Benchmark for C11H7N5 (Cc)

### Volume
| source | value | notes |
|---|---|---|
| r²SCAN+rVV10 | 9.98 Å³/atom | calculated |
| expt. | 10.52 Å³/atom | 180 K, diffraction |